Simulation summary

At the PBE level, B2 PdCu shows a formation energy of -0.12 eV per atom. When it is measured, the formation enthalpy is -25.3 kJ/mol, or -0.131 eV/atom.